Task: estimate the PBE result for ordered InSb0.25As0.5P0.25 in P-42m, tetragonal.
Answer: computed energy gap 0.00 eV

Q: What does PBE give for W3MoGeSi7 in I4mm?
A: The a-axis lattice constant is 4.589 Å, the c is 15.84 Å, the calculated density is 9.125 g/cc and the ⟨d_NN⟩ is 2.613 Å.

Task: estimate the MS2 result for MnVBi2Br2 in Pm, monoclinic (remark: not the ground state).
Answer: density of states within about 0.2 eV of the Fermi energy 0.444 states/eV per atom, spin polarisation near the Fermi level 36.43 % and maximum spin magnetic moment on a single atom 4.149 μB

Q: What does PBEsol give for wurtzite AlSb in P63mc (remark: doubtful)?
A: The static dielectric constant ε_0 is 13.0.
Measurements on AlSb (zincblende, F-43m) find a static permittivity of 11.

Task: estimate the LDA result for InAg3 in Fm-3m.
Answer: density of states within about 0.2 eV of the Fermi energy 0.261 states/eV per atom

Task: estimate the PET-OMat-S (machine-learned potential) result for cubic CoZrF6 (remark: not the ground state).
Answer: cell volume per atom 16.9 Å3/atom
When it is measured, the volume is 15.93 Å³/atom (diffraction).

Task: estimate the r²SCAN result for TaVS5 in Pmm2, orthorhombic (under 9 GPa).
Answer: magnetization M 0.02 Bohr magnetons per atom

Q: What does HSEsol give for Sc2Ti2O7 in Fd-3m, cubic?
A: The computed energy gap is 3.84 eV.